Simulation summary

ordered Ge₀.₁₂₅Si₀.₈₇₅ in I4̄2m, tetragonal, +1% biaxial strain in the (001) plane by HSE06 → computed VBM–CBM gap 0.98 eV
InAl2PAs2 in Imm2, at 1 GPa by r²SCAN → lowest Γ-point phonon frequency excluding acoustic modes (imaginary reported as negative) 79.88 cm-1, isotropic average of the lattice thermal conductivity tensor at 300 K 28.33 W m-1 K-1, Tr(κ_L)/3 at 300 K with zero isotopic mass variance 28.38 W m-1 K-1
cobalt rhodium oxide Co₃RhO₈ in R3̄m, rhombohedral by r2SCAN+D3(BJ) (remark: doubtful) → calculated density 5.521 g/cm3, average nearest-neighbour interatomic distance 1.874 angstrom, unit-cell parameter a 5.700 angstrom, lattice constant c 13.07 angstrom, average distance between Co and its 6 nearest neighbours 1.868 angstrom, average distance between Rh and its 6 nearest neighbours 1.950 angstrom
Al3As2Sb in P3m1 by PET-OMat-S (machine-learned potential) → formation enthalpy -0.34 eV/atom
intermetallic Nb₂MoRu in P4/mmm, tetragonal by HSEsol → computed VBM–CBM gap 0.00 eV
sodium magnesium aluminum selenide NaMg₂AlSe₄ in I4̄2m, tetragonal by r²SCAN → computed minimum vertical band gap 3.252 eV
TaNbPt2Pd8 in C2/m, +3% uniaxial strain along [100] by HSE06 → computed VBM–CBM gap 0.00 eV
In3AlAs3Sb in Pmm2, at 2 GPa by AM05 → atomic volume 27.4 Å^3/atom
AgHg2AlSe3S in Cm by PET-OMat-S+D3(BJ) (machine-learned potential) → Voigt–Reuss–Hill shear modulus 14.71 GPa, Hill Young's modulus E_H 40.15 GPa, ν_H 0.365, longitudinal acoustic velocity (polycrystalline average) 3.270 km/s, aggregate shear-wave velocity V_S 1.507 km/s, Debye temperature from elastic constants 171.1 K
ordered Mg₀.₅Zn₀.₅PbAs₂ in I4̄, tetragonal by r²SCAN → atomic volume 27.9 Å^3/atom
intermetallic CoRh₄Al₅ in P4/m, tetragonal by LAK (remark: doubtful: it includes the strain energy of another functional's geometry) → formation enthalpy -0.97 eV/atom
ordered W₀.₇₅Mo₀.₂₅STe in P3m1, trigonal, -2% biaxial strain in the (0001) plane by r2SCAN+D3(BJ) → computed VBM–CBM gap 0.00 eV
C4N6 in Cmce, at 6 GPa by r2SCAN+D3(BJ) → atomic volume 10.7 Å^3/atom; vs experimental value: C4N6 (Cmce) at ambient pressure: volume = 14.21 Å³/atom (150 K, diffraction)
aluminum tungsten nitride AlWN₃ in Ama2, orthorhombic by TASK → computed minimum vertical band gap 2.669 eV
ordered In₀.₅Al₀.₅P in I4̄2d, tetragonal, -1.5% biaxial strain in the (001) plane by GFN1-xTB (tight binding) → atomic volume 23.4 Å^3/atom
silver aluminum telluride AgAlTe₂ in P4̄m2, tetragonal by r²SCAN (remark: without LO-TO splitting) → top zone-centre optical mode 341 cm-1